| Crystal | Space group | System | Method | Calculated VBM–CBM gap [eV] | measured |
|---|---|---|---|---|---|
| AlSb | F-43m | -1.5% biaxial strain in the (110) plane | DD-PBE0 | 1.5 | unstrained AlSb (F-43m): band gap 1.6 eV |